Simulation summary

1. Ag₂O (silver oxide) [P4₂/nnm], N_O defect, doped with 12.5% nitrogen and biaxially strained by -0.8% in the (001) plane: DFT (PBEsol) lattice constant a 4.666 Å, mean distance from the doped site to its 4 nearest neighbours 1.977 Å, change in volume per atom -0.914 %
2. Ge [Cmcm]: DFT (PBEsol) volume 24.8 Å³ per atom [experimental value: Ge (Fd-3m): volume 22.63 Å³/atom (298 K, diffraction)]